Computed values

## Cu4SnGe (Cmcm)
DFT (r2SCAN) results
volume: 14.4 Å³ per atom

## Rh5Ge3 (Pbam, orthorhombic)
DFT (r2SCAN) results
volume: 14.2 Å³ per atom

## Zr3InN2 (P63/mmc, hexagonal)
DFT (r2SCAN) results
volume: 15.6 Å³ per atom

## Li2FeSiO4 (Pmn21)
r2SCAN+U results
volume: 10.3 Å³ per atom
expt.: volume = 10.44 Å³/atom (diffraction)

## Al24Sr16AsO48Se3 (F-43m, cubic)
DFT (r2SCAN) results
volume: 17.6 Å³ per atom

## TiPb9O11 (P1, triclinic), no spin
r2SCAN+rVV10 results
volume: 18.2 Å³ per atom

## ZnPd3Hf2 (C2/m, monoclinic)
DFT (r2SCAN) results
volume: 16.9 Å³ per atom

## Mn7CaBa16I48 (P-1, triclinic)
r2SCAN+U+rVV10 results
volume: 40.2 Å³ per atom

## CdMg2S3 (Fdd2, orthorhombic)
r2SCAN+rVV10 results
volume: 23.3 Å³ per atom

## Mo8Zr7GaO32 (C2, monoclinic)
hybrid DFT (HSE06) results
volume: 10.3 Å³ per atom

## Pd6HfPr (P4/mmm, tetragonal)
DFT (r2SCAN) results
volume: 17.0 Å³ per atom

## BiCaBa (I4/mmm, tetragonal)
r2SCAN+rVV10 results
volume: 37.1 Å³ per atom

## PbGeS2 (R3m, rhombohedral)
r2SCAN+rVV10 results
volume: 23.0 Å³ per atom

## AlAgPd4 (C2/m, monoclinic)
DFT (r2SCAN) results
volume: 15.1 Å³ per atom

## Au2Gd (I4/mmm, tetragonal)
DFT (r2SCAN) results
volume: 21.4 Å³ per atom

## Sn12Pt18Sb24Cl (P1, triclinic), no spin
DFT (r2SCAN) results
volume: 23.7 Å³ per atom

## NiAs-type NiTe (P63/mmc, hexagonal)
DFT (r2SCAN) results
volume: 18.6 Å³ per atom
expt.: volume = 18.15 Å³/atom (diffraction)

## Mn3ZnO7 (R-3, rhombohedral)
DFT (r2SCAN) results
volume: 10.6 Å³ per atom

## Bi2MnTe4 (R-3m)
rev-vdW-DF2 results
volume: 31.6 Å³ per atom
expt.: volume = 31.69 Å³/atom (diffraction)

## UBi6O12 (R-3, rhombohedral)
DFT (r2SCAN) results
volume: 16.4 Å³ per atom

## Cd4PdSr (Pmma, orthorhombic)
DFT (r2SCAN) results
volume: 23.7 Å³ per atom

## W8Cu3Bi4LiO32 (P-1, triclinic)
hybrid DFT (HSE06) results
volume: 13.4 Å³ per atom

## Sc16HfGe15O56 (R-3m)
DFT (r2SCAN) results
volume: 10.2 Å³ per atom

## Bi2Sc3Te (P63/mmc, hexagonal)
DFT (r2SCAN) results
volume: 26.7 Å³ per atom

## ZnW31 (Fm-3m, cubic)
DFT (r2SCAN) results
volume: 15.8 Å³ per atom

## Sc24Y8N32Cl (C2, monoclinic), no spin
DFT (r2SCAN) results
volume: 12.4 Å³ per atom

## Zr2LaN2 (Immm, orthorhombic)
DFT (r2SCAN) results
volume: 17.4 Å³ per atom

## Mg2TeO5 (C2/c, monoclinic)
DFT (r2SCAN) results
volume: 11.0 Å³ per atom

## Cs2Mn3S4 (Ibam)
r2SCAN+rVV10 results
volume: 25.8 Å³ per atom
expt.: volume = 26.86 Å³/atom (diffraction)

## Mg4Ag3Al (Im-3m)
DFT (r2SCAN) results
volume: 18.2 Å³ per atom

## Y4AsTe3 (Cmmm, orthorhombic)
DFT (r2SCAN) results
volume: 28.3 Å³ per atom

## ReV7Cu8O32 (Cm, monoclinic)
r2SCAN+U+rVV10 results
volume: 10.8 Å³ per atom